Calculations on NiF3 (R-3) with RPBE//rev-vdW-DF2 (remark: open d shells are described poorly without a U; only collinear orders in a small cell were searched) yield a net magnetic moment per formula unit of 1 μB and a largest atomic moment of 1.38 μB.
With RPBE//rev-vdW-DF2, we obtain for zirconium dibromide (R-3) (remark: has imaginary modes; open d shells are described poorly without a U; only collinear orders in a small cell were searched) a net magnetic moment per formula unit of 0.33 μB and a largest atomic moment of 0.30 μB.
Calculations on Magnéli phase Ti₅O₉ with rev-vdW-DF2 (remark: open d shells are described poorly without a U; only collinear orders in a small cell were searched) yield a net magnetic moment per formula unit of 0.86 μB and a largest atomic moment of 0.28 μB.
Calculations on fcc palladium with RPBE//rev-vdW-DF2 (remark: only collinear orders in a small cell were searched) yield a net magnetic moment per formula unit of 0.33 μB and a largest atomic moment of 0.33 μB.
Calculations on Sc5Cl8 (C2/m) with r2SCAN+rVV10//rev-vdW-DF2 (remark: has imaginary modes; open d shells are described poorly without a U; only collinear orders in a small cell were searched) yield a net magnetic moment per formula unit of 0.43 μB and a largest atomic moment of 0.36 μB.
Calculations on MoF3 (R-3c) with optB88-vdW//rev-vdW-DF2 (remark: has imaginary modes; open d shells are described poorly without a U; only collinear orders in a small cell were searched) yield a net magnetic moment per formula unit of 0.00 μB and a largest atomic moment of 2.37 μB. Experimentally, MoF3 (R-3c) has an ordered moment of 3 μB (distorted ReO3 type, for Mo).
Calculations on TiF3 (Pm-3m) with r2SCAN+rVV10//rev-vdW-DF2 (remark: open d shells are described poorly without a U; only collinear orders in a small cell were searched) yield a net magnetic moment per formula unit of 1 μB and a largest atomic moment of 0.91 μB.
With rev-vdW-DF2, we obtain for tau-Co₂₃B₆ (remark: a lower electronic state may exist; only collinear orders in a small cell were searched) a net magnetic moment per formula unit of 27.89 μB and a largest atomic moment of 1.90 μB.
With optB88-vdW//rev-vdW-DF2, we obtain for corundum vanadium trioxide (R-3c) (remark: open d shells are described poorly without a U; only collinear orders in a small cell were searched) a net magnetic moment per formula unit of 2.25 μB and a largest atomic moment of 1.04 μB. As measured, it has an ordered moment of 1.2 μB (for V).
Calculations on m-Nb₁₂O₂₉ with RPBE//rev-vdW-DF2 (remark: has imaginary modes; open d shells are described poorly without a U; only collinear orders in a small cell were searched) yield a net magnetic moment per formula unit of 1.2 μB and a largest atomic moment of 0.16 μB.
Calculations on hcp cobalt (P6₃/mmc) with r2SCAN+rVV10//rev-vdW-DF2 (remark: only collinear orders in a small cell were searched) yield a net magnetic moment per formula unit of 1.76 μB and a largest atomic moment of 1.76 μB. In the lab, it shows an ordered moment of 1.71 μB (powder, for Co).
With r2SCAN+rVV10//rev-vdW-DF2, we obtain for beta-molybdenum trichloride (remark: open d shells are described poorly without a U; only collinear orders in a small cell were searched) a net magnetic moment per formula unit of 0.00 μB and a largest atomic moment of 1.64 μB.